Calculated properties

wurtzite-stannite Cu2ZnGeS4 (space group Pmn21), -0.8% uniaxial strain along [010] / PBEsol / volume 18.2 Å³ per atom
Heusler FeCo2Ge (space group #225) / PBEsol / magnetic moment 1.38 μB per atom; vs experiment: saturation moment per atom 1.435 μB (full-Heusler)
Ag2CdSiTe4 (space group #82) / r2SCAN / computed smallest direct gap 0.990 eV
InB3N4 (space group #38) / RPA@r2SCAN / formation energy -0.36 eV per atom
cesium beryllium iodide CsBe2I5 (space group #5) / HSE06 / volume 40.1 Å³ per atom
WMo2S2Se2Te2 (space group #156), P3m1 atomic arrangement with 0% mixed pairs / r2SCAN+rVV10 / lattice constant a 3.324 Å / lattice constant c 20.58 Å / density 7.190 g/cm³ / mean distance to the nearest neighbour 2.554 Å
ordered In0.6Al0.4As0.4Sb0.6 (space group #8), +1% biaxial strain parallel to (001) / r2SCAN / computed smallest direct gap 0.474 eV
NaAlSiTe4 (space group #82) / PBEsol / volume 33.9 Å³ per atom
Re2SSeTe2 (space group R3m) / rVV10 / elastic constant C44 15.87 GPa / largest spin moment on one atom 0.601 μB
ordered Au3In0.5Al0.5 (space group #123) / HSE06 / density of states within about 0.2 eV of the Fermi level 0.293 states/eV per atom
barium yttrium oxide Ba3Y4O9 (space group #146), -1.2% biaxial strain parallel to (0001) / HSE06 / computed smallest direct gap 4.997 eV; vs experiment: unstrained Ba3Y4O9 (R3): band gap 5.59 eV (powder, diffuse reflectance)
intermetallic Pd3Cu3Au2 (space group #65), +2% biaxial strain parallel to (001) / HSE06 / computed band gap 0.00 eV
intermetallic CeCu2Sn2 (space group #139) / HSE06 (remark: doubtful: the cells may be in different spin or electronic states, so their differences needn't come from the stated change) / formation energy -0.66 eV per atom
ordered Ag2Sn0.5Si0.5S3 (space group #8) / GAM (remark: doubtful: it includes the strain energy of another functional's geometry) / formation energy -0.24 eV per atom
Cd2GeTe4 (space group #121) / MACE-MPA-0 (machine-learned potential) / volume 36.7 Å³ per atom
GaB3NP3 (space group #6) / r2SCAN / reflectance at 589 nm 26.47 % / refractive index at 589 nm 3.114 / extinction coefficient at 589 nm 0.132 / refractive index at 193 nm 3.039 / extinction coefficient at 193 nm 3.035